{"compound": "hexagonal C₂PbTaZr₂", "space_group": "P6₃/mmc", "method": "r2SCAN", "volume [Å³/atom]": 15.9}
{"compound": "rhombohedral Cu₂HfNi₃", "space_group": "R3m", "method": "r2SCAN", "volume [Å³/atom]": 12.4}
{"compound": "cubic perovskite O₃RbTa", "method": "r2SCAN", "volume [Å³/atom]": 13.1, "lab value": "O3RbTa (C2/m): volume 16.53 Å³/atom (diffraction)"}
{"compound": "monoclinic Be₂H₆Ru", "space_group": "C2/m", "method": "r2SCAN", "volume [Å³/atom]": 7.8}
{"compound": "tetragonal Ba₂Cu₂FMgO₅ScSeSr₂Te", "space_group": "P4/nmm", "method": "HSE06+D3", "volume [Å³/atom]": 16.5}
{"compound": "tetragonal AsSSc", "space_group": "P4/nmm", "method": "r2SCAN+rVV10", "volume [Å³/atom]": 18.0}
{"compound": "NbSe2S2", "space_group": "C2/m", "method": "r2SCAN", "volume [Å³/atom]": 26.5}
{"compound": "orthorhombic Ba₃Cu₂Ge₂", "space_group": "Immm", "method": "r2SCAN+rVV10", "volume [Å³/atom]": 29.0}
{"compound": "Tm3Ni6Zn2", "space_group": "Im-3m", "system": "no spin", "method": "r2SCAN", "volume [Å³/atom]": 15.2}
{"compound": "Ni23Ge6Te4", "space_group": "Amm2", "method": "r2SCAN+rVV10", "volume [Å³/atom]": 12.9}
{"compound": "cubic GePa₃", "space_group": "Pm-3m", "method": "r2SCAN", "volume [Å³/atom]": 22.4}
{"compound": "monoclinic O₃SeSi₂", "space_group": "C2", "method": "r2SCAN+rVV10", "volume [Å³/atom]": 17.0}
{"compound": "orthorhombic CeNi₃", "space_group": "Pmma", "method": "r2SCAN+rVV10", "volume [Å³/atom]": 14.4, "lab value": "CeNi3 (P63/mmc): volume 14.67 Å³/atom (diffraction)"}
{"compound": "orthorhombic AgRbS₂TeU", "space_group": "Cmcm", "method": "r2SCAN+rVV10", "volume [Å³/atom]": 30.0}
{"compound": "Ra5Ag10HfGe4S20", "space_group": "I222", "method": "r2SCAN", "volume [Å³/atom]": 25.2}
{"compound": "hexagonal B₃₆V₁₇Y", "space_group": "P6/mmm", "system": "non-spin-polarized", "method": "r2SCAN", "volume [Å³/atom]": 8.0}
{"compound": "triclinic NiPb₁₅S₃₂", "space_group": "P1", "system": "non-spin-polarized", "method": "HSE06", "volume [Å³/atom]": 23.8}
{"compound": "tetragonal Ba₂Cd₂HNd₂", "space_group": "I-4", "method": "PBEsol", "volume [Å³/atom]": 30.7}
{"compound": "tetragonal Ca₃Ga₂O₁₂Te₂", "space_group": "I4₁/acd", "method": "r2SCAN", "volume [Å³/atom]": 13.0}
{"compound": "Sr2CdAs2", "space_group": "Cmc21", "method": "r2SCAN+rVV10", "volume [Å³/atom]": 31.0, "lab value": "volume 28.52 Å³/atom (150 K, diffraction)"}
{"compound": "orthorhombic Cl₁₀HfW₃", "space_group": "Pnnm", "method": "r2SCAN+rVV10", "volume [Å³/atom]": 33.8}
{"compound": "orthorhombic AgCs₂S₄V", "space_group": "Fddd", "method": "r2SCAN", "volume [Å³/atom]": 31.2, "lab value": "volume 30.87 Å³/atom (diffraction)"}
{"compound": "Mn2AlC", "space_group": "P-3m1", "method": "r2SCAN", "volume [Å³/atom]": 11.4}
{"compound": "monoclinic O₄TeZn", "space_group": "P2/c", "method": "r2SCAN", "volume [Å³/atom]": 11.2}